Crystal, Symmetry, Functional, Compression modulus [GPa], experiment
MgPt5Si, P4/mmm, r2SCAN meta-GGA, 207, -
CuAl2-type Mo2B, -, r2SCAN meta-GGA, 305, "bulk modulus = 310 GPa (powder, XRD in a diamond anvil cell to 40 GPa)"
Sm2HfN3, P-3m1, r2SCAN meta-GGA, 195, -
ScPd3, P63/mmc, r2SCAN meta-GGA, 158, -
W5Ni2Rh3Ir6, Pm, r2SCAN meta-GGA, 335, -
La3Zn22, I41/amd, r²SCAN+rVV10, 89, -
Lu5Bi3S12, Pm, r²SCAN+rVV10, 63, -
Al2Si2O7, P21/c, r2SCAN meta-GGA, 186, -
Zr5TaN6, C2/m, r2SCAN meta-GGA, 277, -
Pd4AgHg3, P4/mmm, r2SCAN meta-GGA, 132, -
CuBe3AlO5, R3m, r2SCAN meta-GGA, 209, -
Sm3BCN4, Imm2, r2SCAN meta-GGA, 167, -
Ni3Pd, Pmma, r2SCAN meta-GGA, 200, -
InHf3S6, C2/m, r²SCAN+rVV10, 31, -
Sn2Se3, R-3m, r²SCAN+rVV10, 36, -
LiPt2, P-3m1, r²SCAN+rVV10, 166, -
NbCoCuIn, F-43m, r2SCAN meta-GGA, 156, -
InGaAs2, Pmc21, r2SCAN meta-GGA, 64, -
Zn2GaSbN4, Pna21, r²SCAN+rVV10, 168, -
TbNiGe, Pnma, r2SCAN meta-GGA, 111, -
Ag4F3, P-3m1, r²SCAN+rVV10, 93, -
RhZnP, Pnma, r2SCAN meta-GGA, 153, -
RbTlIn6Ga4O16, P2/m, r2SCAN meta-GGA, 156, -
TaPd3, Pmmn, r2SCAN meta-GGA, 229, -
SrCa(SO4)2, Amm2, r²SCAN+rVV10, 66, -
BaInF5, P21/c, r2SCAN meta-GGA, 47, -
Mo2Te3Se, P63/mmc, r²SCAN+rVV10, 41, -
NaNb3Bi2, P4/mmm, r2SCAN meta-GGA, 67, -
AgV2O6, P-1, r²SCAN+U+rVV10, 36, -
Os2SiS3, P-1, r²SCAN+rVV10, 172, -
Ga2HfSe4, R3m, r2SCAN meta-GGA, 24, -
Y3GeTe2, I4/mmm, r2SCAN meta-GGA, 63, -